{"compound": "layered hexagonal aluminum nitride", "system": "(0001) slab, 14.6 Å film", "method": "DFT (LDA)", "theoretical smallest direct gap [eV]": 3.268, "measured": "AlN (F-43m): smallest direct gap = 5.93 eV (film, spectroscopic ellipsometry)"}
{"compound": "monoclinic CaZrCo4Si4", "space_group": "C2/m, monoclinic", "system": "neutral Si on the Co site (site 1 of 2), 30-atom cell, from the pure elements", "method": "PET-OMat-S (machine-learned potential)", "formation energy [eV]": 1.34}
{"compound": "orthorhombic Si6C5Ge", "space_group": "Pmm2, orthorhombic", "method": "DFT-PBEsol", "density of states within about 0.4 eV of the Fermi level [states/eV per atom]": 0.084}
{"compound": "HfSnO4", "space_group": "I41/amd", "system": "(101) surface, 9.7 Å film", "method": "DFT-PBE", "ionization energy [eV]": 6.37}
{"compound": "PtBi2", "space_group": "P31m", "system": "Ge substituting for Bi (site 2 of 3), 1 in 18", "method": "DFT-PBEsol", "density of states within about 0.4 eV of the Fermi level [states/eV per atom]": 0.418}
{"compound": "cubic ordered Na0.5Li1.5S", "space_group": "Fd-3m, cubic", "system": "neutral O interstitial defect, 24-atom cell", "method": "PBE0", "theoretical widest gap near the Fermi level [eV]": 3.197, "theoretical gap between filled and empty levels [eV]": 0.697, "net spin moment of the cell [μB]": 2, "largest spin moment on one atom [μB]": 0.362}
{"compound": "monoclinic ordered GaSe0.5S0.5", "space_group": "C2/m, monoclinic", "system": "2D form, 2 layers", "method": "HSE06@PBE", "electron affinity [eV]": 3.63}
{"compound": "MnRh", "system": "film, in (110) orientation,, about 8 Å thick, with Re for the outermost Mn", "method": "DFT-PBE", "work function [eV]": 5.08}